Simulation summary

[r2SCAN meta-GGA] LiCa2NTe (P4/mmm): calculated Kane energy parameter of the lowest vertical band-to-band transition = 0.48 eV
[r2SCAN+D4] HgCl2 (#62): volumetric mass density = 5.53 g cm⁻³, energy relative to competing phases = -97 meV/atom; vs experiment: density 5.42 g/cm³ (specific gravity)
[r2SCAN meta-GGA] cubic perovskite NaOsO3: site magnetic moment (max.) = 0.98 μB, volume magnetization μ0M = 0.00 T, ferromagnetic stabilization energy relative to the lowest competing magnetic order = -172 meV per magnetic atom; vs experiment: NaOsO3 (perovskite, Pnma): ordered moment 1 μB (for Os)
[r2SCAN+U] Ni2CoTeO6 (#146): volumetric mass density = 6.28 g cm⁻³, energy relative to competing phases = -7 meV/atom
[r2SCAN meta-GGA] K2CoTlH6 (#225): total magnetic moment per atom = 0.00 μB per atom
[r2SCAN meta-GGA] RhCuH3 (P3m1): volume = 7.1 Å³/atom
[DFT (PBEsol)] LiPt2Zn (#225): electrical resistivity due to phonon scattering at room temperature along the least resistive direction, with spin-orbit interaction = 4.72 μΩ-cm, resistivity anisotropy ρ_max/ρ_min with SOC = 1, Ziman resistivity ρe-ph at T = 77 K with spin-orbit coupling (SOC) = 0.92 μΩ-cm, relative temperature coefficient of the electron-phonon resistivity, d(ln ρ)/dT, at room temperature with spin-orbit coupling (SOC) = 0.36 % per K, Drude relaxation time at room temperature with spin-orbit coupling = 25.4 fs, PBEsol plasma energy including spin-orbit coupling = 6.39 eV
[a learned potential, on a structure that the potential relaxed and DFT didn't] AlSbF6 (R-3): MLIP-relaxed volume (no DFT relaxation) = 13.33 Å³/atom, MLFF formation energy E_form of the MLFF-optimised structure without DFT re-optimisation = -3.052 eV per atom, MLP-predicted formation energy with respect to competing phases for a structure relaxed by the MLP only, without DFT = 122 meV/atom
[linear response in r2SCAN] Li2Ti4N5 (#164): electron-phonon coupling strength = 0.98
[r2SCAN meta-GGA] Hg6Si2O7 (C2/m): total magnetic moment per atom = 0.00 μB per atom
[DFT (PBE)] PbTeO3 (#11): E_form = -1.08 eV per atom
[r2SCAN meta-GGA] Na6SnSb (#187): rms Fermi velocity = 3.30 10⁵ m/s, plasma frequency anisotropy ωp,mid/ωp,min = 5.7
[r2SCAN meta-GGA] Ca3AsN (#194): high-frequency relative permittivity = 8.13
[PBEsol, fully quasi-harmonic] ZnZrN2 (#194): fully quasi-harmonic average linear thermal expansivity at room temperature using the PBEsol functional = 4.1 10⁻⁶/K
[HSE06 hybrid DFT] MgMoO4 (#63): calculated Eg^dir = 5.48 eV; vs experiment: MgMoO4 (C2/m): band gap 4.97 eV (single crystal, optical absorption edge)
[r2SCAN+rVV10] Na2ZnSiSe4 (#121): total magnetic moment per atom = 0.00 μB per atom
[r2SCAN+rVV10] Sr2NbO4 (#139): E_form = -3.10 eV per atom
[r2SCAN+rVV10] CsUVO6 (#14) (remark: without LO-TO splitting): highest Γ-point phonon frequency = 1011 1/cm
[r2SCAN+rVV10] BaAg2Te2 (#62): total magnetic moment per atom = 0.00 μB per atom
[r2SCAN+rVV10] KNaNb2O6 (#146) (remark: without LO-TO splitting): highest Γ-point phonon frequency = 926 1/cm
[HSE06 hybrid DFT] Ti3Sn4Ge2F24 (C2): calculated band-gap energy = 4.06 eV
[r2SCAN meta-GGA] blue gold (AuIn2): phonon-limited resistivity along the most conductive direction at room temperature = 7.82 μΩ-cm, ratio of the resistivity along the least conductive direction to that along the most conductive = 1.00, ρph(77 K) from Ziman's formula with r2SCAN = 1.68 μΩ-cm, r2SCAN phonon-limited TCR at room temperature = 0.343 % per K, r2SCAN Drude scattering time τ at room temperature = 11.0 fs, Drude plasma frequency calculated with r2SCAN = 7.55 eV
[r2SCAN meta-GGA] Rb3BrF2 (#71): electron Fröhlich coupling constant α = 4.57, Eb of the large electron polaron = 114.3 meV, Fröhlich coupling constant for holes = 11.75, average energy of the polar LO modes = 23 meV, electronic dielectric constant used for the polaron calculation = 2.18, ε_static (polaron model input) = 5.5
[r2SCAN meta-GGA] SrCdZnP2 (#11): E_form = -0.78 eV per atom